HfTa₂ (#194) / r²SCAN, for the best-conducting or the mean polarisation (remark: above a zero of ε1 at 1.71 eV that is too damped to count) / energy of the lowest-lying plasmon mode for the most conducting or the mean polarization 20.32 eV
CdGa₄As₄S (#8) / r²SCANh / computed band gap Eg 1.49 eV
Fe₈Ga (#139), (001) surface plane / r²SCAN / work function 3.90 eV
LaPtGeSi (#63) / r²SCAN / atomic volume 20.4 Å3/atom
Mg₃MoO₆ (#146) / r²SCAN / lattice thermal conductivity along the most conductive direction at 300 K (BTE, r2SCAN) 6.74 W/mK
Hg2SeS (P-4m2) / r²SCAN+rVV10 / calculated density 7.80 g/cm3 / formation energy ΔEcp relative to the most competing phases 38 meV/atom / cohesive energy per atom 2.01 eV/atom / density of states at the Fermi level 0.01 per eV per atom
filled skutterudite NdFe₄Sb₁₂ / r²SCAN+DMFT at 600 K with no U on the anions and a fixed double counting, paramagnetic, from the conductivity under 0.5 eV / DMFT plasma energy from the partial conductivity sum rule with a cutoff of 0.5 eV 1.82 eV
tetragonal BaTiO₃ (#99) / r²SCAN / atomic volume 13.0 Å3/atom; vs measured: volume = 12.86 Å³/atom (diffraction)
LiFe6Ge4 (R-3m), (01-12) surface / r²SCAN / surface energy per unit area 1.34 J m⁻²
NdTa₃O₉ (#11) / DD-r²SCANH (remark: 4f levels left out) / computed band gap Eg 5.51 eV
TaNb₃Ga₂C₂ (#156), gap: HSE06, wavelength: 193, period: 100, width: 30, height: 150 / r²SCAN, with independent particles / real part of the film's complex refractive index at 193 nm 2.11 / extinction coefficient κ of the film at a wavelength of 193 nm 2.44
MgZr₄N₅ (#87) / PBEsol / resistivity ρ at 300 K 15.6 uOhm cm